| formula | symmetry | system | method | result | measured |
|---|---|---|---|---|---|
| triclinic AlGaAs$_2$ | No. 1 | - | GGA-PBEsol | lattice constant a 4.027 Å; lattice constant b 8.054 Å; lattice constant c 8.974 Å | - |
| tetragonal CuNaSe | No. 129 | - | GGA-PBEsol | lattice constant a 4.027 Å; lattice constant c 6.807 Å | a = 4.1, c = 6.82 Å (diffraction) |
| orthorhombic Mn$_3$MgF$_8$ | No. 71 | - | GGA-PBE | lattice constant a 6.535 Å; lattice constant b 6.895 Å; lattice constant c 6.898 Å | - |
| orthorhombic Li$_4$Cl$_3$Br | No. 65 | - | GGA-PBE | lattice constant a 7.412 Å; lattice constant b 10.47 Å; lattice constant c 3.708 Å | - |
| chalcopyrite AgAlS2 | I-42d | Cu substituting for Ag, 1 in 8 | GGA-PBEsol | lattice constant a 5.574 Å; lattice constant c 10.47 Å; mean distance from the doped site to its 4 nearest neighbours 2.333 Å; change in volume per atom -1.695 % | - |
| high-temperature tetragonal NbPO$_5$ | - | vanadium on the P site, on 1 of 4 sublattice sites | GGA-PBE | lattice constant a 6.561 Å; lattice constant c 4.196 Å; mean distance from the doped site to its 4 nearest neighbours 1.705 Å; change in volume per atom 2.590 % | - |
| 1T-TiSe$_2$ | No. 164 | - | r2SCAN+D3(BJ) | lattice constant a 3.536 Å; lattice constant c 6.039 Å | a = 3.536, c = 6.021 Å (1T, powder X-ray diffraction) |
| SnPtS2Te2 | Cm | - | GGA-PBEsol | lattice constant a 13.11 Å; lattice constant b 7.589 Å; lattice constant c 7.754 Å | - |